Compound; Space group; Case; Method; Theoretical band gap [eV]; lab value
La3In2Ge; -; film, in (10-10) orientation,, thickness: approx. 9 Å, indexing: ordered cell; r2SCAN; 0.00; -
WRhPt(1 0 0) slab; Imm2, orthorhombic; film thickness 4.1 Å; HSE06; 0.00; -
Ca2CuS3; C2/m, monoclinic; -; PBEsol+DMFT; 0.00; -
Zr3Pt4Si4; Immm, orthorhombic; -; r2SCAN; 0.00; -
Sc3Co2Si4; C2/m, monoclinic; -; LDA; 0.00; -
SrZnO2(0 1 0) slab; Pnma, orthorhombic; film thickness 6.6 Å; HLE16; 3.40; SrZnO2 (Pnma): band gap = 3.95 eV (nanostructure, optical absorption edge)
Sc3Pt2Al(1 0 0) slab; Immm, orthorhombic; film thickness 5.3 Å; r2SCAN; 0.00; -
MgZn2S3; Imm2; -; sX-LDA; 3.25; -
MgNi4P2; R-3m, rhombohedral; -; r2SCAN; 0.00; -
IrCo3Te8; C2/m, monoclinic; freestanding sheet, 2L; LDA; 0.00; -
Cd4ZnTe5; Cm; (010) surface, 6.8 Å film; PBEsol; 1.56; Cd0.8Zn0.2Te (alloy, F-43m): optical gap = 1.57 eV (300 K, transmission cut-on energy, optical transmission)
BaMg2Bi2; I4/mmm, tetragonal; -; PBEsol; 0.00; -
CsScS2(11-20) slab; R3m, rhombohedral; film thickness 17.2 Å; HISS; 3.30; -
ScTi4Ir5(1 1 0) slab; P4/mmm, tetragonal; film thickness 8.3 Å; HSE06; 0.00; -
Ni2SnAs(0 0 1) slab; Pmmn, orthorhombic; film thickness 6.5 Å; r2SCAN+rVV10; 0.00; -
Mg2SeI2; R-3m, rhombohedral; freestanding sheet, 1L; HSE12; 3.81; -